compound, symmetry, experimental value, method, volume [Å^3/atom]
B2 MoW, -, -, optB88-vdW, 16.0
AlB2-type magnesium diboride, P6/mmm, volume = 9.68 Å³/atom (diffraction), DFT-PBEsol, 9.5